Task: estimate the r2SCAN+D3(BJ) result for monoclinic HfSe$_8$Ta$_2$Zr [P2/m] (biaxially strained by +1.5% in the (001) plane).
Answer: calculated band gap 0.0 eV

Task: estimate the HSE03 result for rhombohedral HLiO [R3m] (uniaxially strained by -4.5% along [0001]).
Answer: calculated band gap 6.5 eV

Task: estimate the RPBE result for orthorhombic NbSe$_5$Ta [Pmn2$_1$].
Answer: calculated band gap 0.7 eV

Q: What does LDA give for tetragonal H$_8$Li$_3$N$_4$Na [I$\bar{4}$]?
A: The calculated band gap is 2.5 eV.

Task: estimate the PBEsol result for tetragonal LuO$_4$Ta [P$\bar{4}$m2] (remark: doubtful).
Answer: calculated band gap 2.4 eV

Task: estimate the GW (G0W0 from PBE) result for trigonal AlAs$_3$GaIn [P3m1].
Answer: calculated band gap 0.6 eV

Q: What does AM05 give for a 2D slab of GaInSeTe (in-plane ε$_{xx}$ = ε$_{yy}$ = -1.2%)?
A: The calculated band gap is 0.5 eV.

Q: What does PBEsol give for a 2D slab of Mo$_2$SSe$_3$ (uniaxial ε = -1.5% along the shortest lattice translation)?
A: The calculated band gap is 1.6 eV.

Task: estimate the PBEsol result for rhombohedral HfLi$_2$MoO$_6$ [R3] (biaxially strained by -1.6% in the (0001) plane).
Answer: calculated band gap 3.1 eV

Task: estimate the PBEsol result for cubic Br$_6$Na$_3$Y [Fm$\bar{3}$m].
Answer: calculated band gap 3.1 eV

Q: What does HSE06@PBE give for hexagonal FGaHfN$_2$ [P$\bar{6}$m2]?
A: The calculated band gap is 2.7 eV.

Q: What does revPBE give for MnAuNiIn [F-43m]?
A: The calculated band gap is 0.0 eV.

Task: estimate the PBE0@PBE result for orthorhombic GeO$_4$Si [Cmmm] ((001) in-plane biaxial strain of +3%, no out-of-plane cell relaxation).
Answer: calculated band gap 5.1 eV

Q: What does PBEsol give for monoclinic Ca$_4$GeN$_4$ [P2$_1$/c] (biaxially strained by +1.5% in the (010) plane)?
A: The calculated band gap is 1.4 eV.

Experiment gives TaNO (P21/c) a band gap of 2.25 eV (powder, optical).
Task: estimate the HSE06 result for beta-TaNO [P21/c].
Answer: calculated band gap 3.1 eV

Task: estimate the PBEsol result for Al2PAs [R3m] (+1.5% uniaxial strain along [11-20]).
Answer: calculated band gap 1.2 eV